Calculated properties

crystal & symmetry & method & remark & result & experiment \\
\hline
Ba2AgP & R3m & r2SCAN+rVV10 & - & electron DOS effective mass 0.95 m_e; effective density of states at the conduction band edge at 300 K 2.3e+19 cm⁻³; energy separation between the two lowest conduction bands 0.91 eV; hole effective mass m$_{h}$* 1.7 m_e; DOS effective mass m*$_{DOS}$ (holes) 6.3 m_e; effective valence band density of states (300 K) 3.9e+20 cm⁻³ & - \\
IrCr$_{5}$ & #123 & r2SCAN & - & B$_{0}$ 125 GPa & - \\
NpHI$_{6}$ & #12 & r2SCAN+rVV10 shifted to the HSE06 gap & - & calculated E$_{onset}$ − E$_{g}$ 0.12 eV; energy at which direct absorption first reaches 10 per micrometre 1.28 eV; coefficient of direct absorption for 589 nm light 13 per μm; ideal solar cell efficiency for a 0.5 μm thick absorber with direct absorption only 12.8 % & - \\
ScLa$_{3}$Se$_{6}$ & #36 & r2SCAN+rVV10 & - & energy above the ground-state hull 103 meV/atom; atomization energy per atom 5.49 eV atom⁻¹; density ρ 5.18 g cm⁻³ & - \\
In$_{2}$YCa & #123 & r2SCAN & - & calcium electric field gradient (V$_{zz}$) 0.68 ×10²¹ V/m²; Ca-site field-gradient asymmetry parameter 0.00; magnitude of C$_{Q}$(Ca) 0.666 MHz; max. NQR freq. (Ca) 0.143 MHz; yttrium electric field gradient (V$_{zz}$) -1.98 ×10²¹ V/m²; Y-site field-gradient asymmetry parameter 0.00 & - \\
ReEuO$_{4}$ & #63 & r2SCAN & - & ⟨V$_{Bader}$⟩(Eu) 17.3 Å3; ⟨V$_{Bader}$⟩(Re) 9.8 Å3; ⟨V$_{Bader}$⟩(O) 13.3 Å3 & - \\
UCaNa$_{2}$Te$_{4}$ & #10 & r2SCAN+rVV10 & - & Ca 3d projected DOS at the Fermi level (states/eV per Ca atom) 0.065; U 6d projected DOS at the Fermi level (states/eV per U atom) 0.057; U 5f projected DOS at the Fermi level (states/eV per U atom) 1.55; Te 5s projected DOS at the Fermi level (states/eV per Te atom) 0.004; Te 5p projected DOS at the Fermi level (states/eV per Te atom) 0.11 & - \\
OsRuEuP$_{2}$ & #119 & HSE06 & - & calculated E$_{gap}$ 0.00 eV & - \\
Pd$_{9}$TiSb$_{2}$ & #123 & r2SCAN & - & mean atomic volume 15.8 Å^3/atom & - \\
Dy2CuB8O16 & P21/c & r2SCAN+U & - & B–O nearest-neighbor distance 1.34 Å; Cu–O nearest-neighbor distance 1.96 Å; Dy–O nearest-neighbor distance 2.28 Å & - \\
AgZn8Ga6 & R-3 & r2SCAN & - & Ag 4d projected DOS at the Fermi level (states/eV per Ag atom) 0.038; Zn 3d projected DOS at the Fermi level (states/eV per Zn atom) 0.008; Ga 4s projected DOS at the Fermi level (states/eV per Ga atom) 0.086; Ga 4p projected DOS at the Fermi level (states/eV per Ga atom) 0.30 & - \\
CoThC$_{2}$ & #38 & r2SCAN & metallic, and in good metals electrons carry most of the heat & B/G ratio 2.01; longitudinal wave speed c$_{L}$ 5.73 km/s; transverse speed of sound 3.13 km/s; v$_{m}$ 3.49 km/s; Debye temp. 441 K; κ$_{L}$,min 1.2 W/m-K & Debye temperature 449 K (roughly, from the low-temperature heat capacity, on a polycrystal) \\
CaSrSi$_{2}$ & #38 & r2SCAN & - & strontium electric field gradient (V$_{zz}$) -1.06 ×10²¹ V/m²; Sr-site field-gradient asymmetry parameter 0.45; magnitude of C$_{Q}$(Sr) 7.80 MHz; max. NQR freq. (Sr) 1.28 MHz; calcium electric field gradient (V$_{zz}$) -1.02 ×10²¹ V/m²; Ca-site field-gradient asymmetry parameter 0.65 & - \\
YN$_{5}$H$_{27}$B$_{3}$ & #173 & r2SCAN+rVV10 shifted to the HSE06 gap & - & index of refraction at 589 nm for light polarized perpendicular to the c-axis 1.54; index of refraction along c at a wavelength of 589 nm 1.52 & - \\
Y6N3SeS2 & C2/m & r2SCAN & - & G-modulus 81.3 GPa; Young's modulus 200 GPa; Poisson's ratio ν 0.23; density ρ 5.49 g cm⁻³; bulk modulus (K) 122 GPa; universal anisotropy index A^U 0.24 & - \\
AlZn$_{3}$Ba$_{2}$Ge$_{4}$ & #115 & r2SCAN & - & plasma energy 4.48 eV; Fermi velocity v$_{F}$ (rms) 9.88 ×10⁵ m/s; ρλ 27.4 ×10⁻¹⁶ Ω m²; minimum unscreened plasma frequency 0.95 eV; ω$_{p}$,max 5.44 eV; figure of merit ρλ along the optimal transport axis 18.9 ×10⁻¹⁶ Ω m² & - \\
AlHfSi & #63 & r2SCAN & - & average interband ε₂ between 800 and 2500 nm 21 & - \\
La2GaSbO7 & Imma & r2SCAN & - & number of 5d electrons per lanthanum atom in filled states 1.1; mean energy of the filled lanthanum 5d states measured from the valence band edge -2.66 eV; number of 4f electrons per lanthanum atom in filled states 0.2; mean energy of the filled lanthanum 4f states measured from the valence band edge -1.82 eV; number of 4s electrons per gallium atom in filled states 0.6; mean energy of the filled gallium 4s states measured from the valence band edge -5.16 eV & - \\
CoCu$_{2}$GdRa$_{2}$O$_{7}$ & #47 & r2SCAN+U & - & ⟨q$_{Bader}$⟩(Ra) 1.60 e; ⟨q$_{Bader}$⟩(Gd) 2.16 e; ⟨q$_{Bader}$⟩(Cu) 1.09 e; ⟨q$_{Bader}$⟩(Co) 1.33 e; ⟨q$_{Bader}$⟩(O) -1.27 e & - \\
GaPdYb & #62 & r2SCAN & - & density of states at the Fermi energy 0.94 per eV per atom & - \\
La5Pt4AuAl15 & I4mm & r2SCAN & - & number of 5d electrons per gold atom in filled states 9.5; E$_{F}$-referenced center of mass of the occupied Au 5d partial DOS -5.68 eV; number of 3p electrons per aluminum atom in filled states 2.2; E$_{F}$-referenced center of mass of the occupied Al 3p partial DOS -2.99 eV & - \\
Pd$_{14}$VMg & #123 & r2SCAN & - & heat of formation -0.21 eV atom⁻¹ & - \\
Ga$_{8}$Zn$_{3}$Ag$_{2}$ & #65 & r2SCAN & - & unscreened Drude ħω_p 6.86 eV; minimum unscreened plasma energy over polarizations 6.26 eV; lowest bulk plasmon energy 12.70 eV; plasmonic figure of merit −ε′/ε″ at 633 nm 1.3; absorptance averaged over the solar spectrum in the opaque limit 18 %; daylight transmittance of a 10 nm film 14 % & - \\
Zn$_{3}$Pd$_{2}$Sc$_{2}$ & #12 & r2SCAN & - & scandium electric field gradient (V$_{zz}$) -1.94 ×10²¹ V/m²; Sc-site field-gradient asymmetry parameter 0.13; magnitude of C$_{Q}$(Sc) 10.3 MHz; max. NQR freq. (Sc) 2.20 MHz; palladium electric field gradient (V$_{zz}$) 10.1 ×10²¹ V/m²; Pd-site field-gradient asymmetry parameter 0.09 & - \\